Simulation summary

Y3Sc2Al3O12 in Ia-3d by PBE → ΔH_f -3.4 eV per atom
LiBaB9O15 in R-3c, No. 167 by revPBE+D3 → cell parameter a 11.103 Å, c lattice constant 17.117 Å; vs experiment: a = 10.964, c = 17.033 Å (293 K, diffraction)
LiCrGe2O6 in P2_1/c, No. 14 by vdW-DF3-opt2 → rigidity modulus μ of the isotropic aggregate 57.5 GPa, orientation-averaged Young's modulus 146 GPa, isotropic Poisson ratio ν 0.272, elastic tensor component C11 191 GPa, elastic tensor component C12 84.3 GPa, elastic tensor component C13 71.6 GPa
rocksalt lithium fluoride by HSEsol → Debye temp. 755 K; vs experiment: Debye temperature = 736 K (calorimetric)
Gd(NO3)(OH)2 in P2_1, No. 4 by vdW-DF-cx → cell parameter a 6.300 Å, unit cell dimension b 3.708 Å, c lattice constant 7.734 Å, angle between the a and c axes 96.23 °
yttrium nickel borocarbide in I4/mmm, No. 139 by PBE → ΔH_f -0.5 eV per atom
NaCl-type lithium hydride by PBE+D3 → rigidity modulus μ of the isotropic aggregate 51.8 GPa, orientation-averaged Young's modulus 109 GPa, isotropic Poisson ratio ν 0.0552, elastic tensor component C11 106 GPa, elastic tensor component C12 8.3 GPa, elastic tensor component C13 8.3 GPa; vs experiment: shear modulus = 35.6 GPa (powder, ultrasonic pulse-echo), Young's modulus = 78.1 GPa (polycrystal, 298 K, 6Li isotope, ultrasound), Poisson's ratio = 0.08 (polycrystal, 298 K, 7Li isotope, ultrasound), C11 = 63.6 GPa (single crystal, ultrasonic sound velocity), C12 = 14.76 GPa (single crystal, 298 K, natural Li isotopes, adiabatic)
B20 manganese silicide by SCAN → cell parameter a 4.545 Å; vs experiment: a = 4.557 Å (cubic)
bixbyite-type thallium sesquioxide by revPBE → ΔH_f -0.5 eV per atom; vs experiment: formation enthalpy = -390.6 kJ/mol (298 K)
inverse spinel magnesium ferrite in Imma, No. 74 by r2SCAN, with HSE06's ε∞ → ε(0) 16; vs experiment: MgFe2O4 (Fd-3m): static permittivity = 8.53 (ceramic, at 6.6 cm wavelength, sintered at 1200 °C, slowly cooled)
cubic rubidium calcium trifluoride by revTPSS → cell parameter a 4.485 Å; vs experiment: a = 4.455 Å
AlB2-type hafnium diboride in P6/mmm, No. 191 by BLYP → ΔH_f -0.9 eV per atom; vs experiment: formation enthalpy = -336.1 kJ/mol (298 K)